DFT results

pseudocubic Si₃P₄ in P-43m, cubic; MACE-MPA-0+D3(BJ) (machine-learned potential); min. optical phonon freq. at Γ (imag. as negative) 115.6 1/cm
Hg₂Zn₂SSe₃ in R3m, rhombohedral; PBEsol; min. optical phonon freq. at Γ (imag. as negative) 18.37 1/cm
sodium lithium vanadium oxide (NaLi₂V₃O₆) in Cm, monoclinic, on the lattice of NaLi2Nb3O6; PBEsol (remark: without LO-TO splitting); highest optical phonon frequency at Γ 629 1/cm
neodymium scandium silicide (NdScSi) in I4/mmm, tetragonal; PBEsol (remark: doubtful); c-axis length 15.73 Å [expt.: a = 4.289, c = 15.705 Å (single crystal, single-crystal X-ray diffraction)]
Cu₂GaBS₄ in I-4, tetragonal; r2SCAN; static εr 10
LaPtGeN in P4/nmm; TM; atomic volume 17 Å^3/atom
magnesium zinc silicide (Mg₆ZnSi) in Pm-3, cubic; HSE06; bulk modulus B0 46 GPa
intermetallic Au₃AgNi₂ in P4/mmm, tetragonal; r2SCAN; crystallographic density Dx 14.95 g/cc; average nearest-neighbor distance ⟨dNN⟩ 2.682 Å; lattice parameter along the a axis 2.896 Å; c-axis length 10.81 Å; average Ni-site bond length (12 nearest neighbors) 2.725 Å
LuSbBr₆ in C2, monoclinic; MS-B86bl; harmonic mean of the directional hole effective masses 2.205 mₑ
magnesium bismuth hafnium oxide (MgBi₂HfO₆) in R3, rhombohedral; SevenNet-0 (machine-learned potential); bulk modulus B0 85 GPa
Ga₃Al₂P₃Sb₂ in Imm2, orthorhombic, -1% biaxial strain in the (001) plane; PBE0; theoretical band gap 1.6 eV
Zr₂SiPTe₂ in P-4m2, tetragonal; HSE06+D3(BJ); atomic volume 21 Å^3/atom
yttrium lead oxide (Y₅Pb₂O₁₂) in C2/m, monoclinic; MACE-MPA-0 (machine-learned potential); atomic volume 15 Å^3/atom
ordered Sc₀.₅Ga₀.₅N in Cm, monoclinic, +2% uniaxial strain along [010], other dimensions held; DD-r2SCANH; theoretical band gap 3.2 eV
intermetallic TiAg₃ in P6₃/mmc, hexagonal, -1% biaxial strain in the (0001) plane; PBEsol+DMFT; maximum long-time d-shell magnetic moment in the paramagnetic phase 0.874 Bohr magnetons; maximum equal-time d-shell moment 1.852 Bohr magnetons; mass enhancement factor 1.679
intermetallic Ti₂Rh in I4/mmm, tetragonal; HISS; atomic volume 15 Å^3/atom
intermetallic Ta₂W₄Ti in R-3m, rhombohedral; SOGGA; DOS near EF (about ±0.2 eV) 0.975 states/eV per atom
WAl in Fd-3m; vdW-DF2; atomic volume 16 Å^3/atom
Ba3FeBi2O9 in P-3m1, at 3 GPa; PET-OMat-S (machine-learned potential); min. optical phonon freq. at Γ (imag. as negative) 55.52 1/cm
In3Ga in Pm-3m; PET-OMat-S (machine-learned potential); formation energy from the elements 0.0 eV/atom
niobium cadmium chloride (Nb₂CdCl₆) in C2/m, monoclinic; SOGGA; DOS near EF (about ±0.2 eV) 0.334 states/eV per atom
intermetallic Li₃Ga in Fm-3m, cubic, -3.6% biaxial strain in the (110) plane, other dimensions held; HSE06; min. optical phonon freq. at Γ (imag. as negative) 218.4 1/cm
La4Se3SCl4 in Pm; HSE06; atomic volume 25 Å^3/atom
beta-HgS, +1.2% shear strain between [110] and [001]; r2SCAN; min. optical phonon freq. at Γ (imag. as negative) 156.0 1/cm